chalcopyrite CdGeP2 (I-42d), Ni substituting for Ge, 1 in 8 / LDA+U / net μ_spin per cell 2 μ_B / maximum local spin moment 0.787 μ_B
Ba5Al6 (P-6m2), neutral Al antisite on the Ba site (Al_Ba) (14-fold site), supercell of 33 atoms, under aluminum-rich conditions / DFT-PBEsol / energy of formation 1.15 eV
Cs2ThI6 (P-3m1), (0001) surface, 13.7 Å film / r²SCAN+D4 / electron affinity (EA) 2.60 eV
HfGa3 (Fmmm) / DFT (LDA) / atomic volume 16.2 Å³/atom; vs experiment: HfGa3 (I4/mmm): volume 17.01 Å³/atom (diffraction)
ordered NaIn0.5Ga0.5Se2 (I-4), (100) facet, t_film = 13.4 Å / DFT-r2SCAN / ionization energy 5.84 eV
ordered Hg0.25Zn0.75S (Pm), substitutional As on the S site (As_S) (site 3 of 4), 1 in every 16 substituted / DFT-HSE06 (remark: doubtful: it includes the strain energy of another functional's geometry) / substitution energy E_sub 2.95 eV
MgIr2O6 (P4_2/mnm), (001) facet, t_film = 18.5 Å / vdW-DF3-opt1 / N(E) within ~0.2 eV of EF 0.571 states/eV per atom
Mg2NbIn (P4/mmm), neutral In-site vacancy (V_In), 32-atom cell, μi = μi(pure element) / PET-OMat-S (machine-learned potential) / energy of formation 2.23 eV
Li5CuO4 (C2/m), (100) surface, 4.5 Å film / TM / ionization energy 5.56 eV
Ti2Sn (Cmcm), (001) facet, t_film = 8.9 Å / r²SCAN+D3(BJ) / work function φ 4.23 eV
Sr4Ni3PdSe8 (C2/m) / DFT-PBEsol / N(E) within ~0.4 eV of EF 0.433 states/eV per atom / alloy formation enthalpy from the Cmcm parent compounds SrPdSe2 and SrNiSe2 2.739 meV atom⁻¹
Mg2RhSi (P6_3/mmc), (11-20) facet, t_film = 10.4 Å / DFT-PBEsol / N(E) within ~0.2 eV of EF 0.390 states/eV per atom
VPt3S2Se6, substitutional Rh on the Pt site (Rh_Pt) (site 3 of 3) in a sheet, 11.1% Rh-doped / HISS (remark: doubtful) / electron affinity (EA) 5.71 eV
BaCaTa2O6 (P4/mmm), neutral O vacancy (2-fold site), 30-atom cell, from the pure elements / r²SCAN+rVV10 (remark: doubtful: a label or description may not fit the structure that was computed) / energy of formation 5.44 eV
Au2Cu2Sn (P4/mbm), (100) surface, 3.5 Å film / SG4 (remark: doubtful) / N(E) within ~0.2 eV of EF 0.340 states/eV per atom
MgSeO4 (I-4), substitutional Nb on the Se site (Nb_Se), 1 in every 8 substituted / BLYP (remark: doubtful: it includes the strain energy of another functional's geometry) / substitution energy E_sub -7.55 eV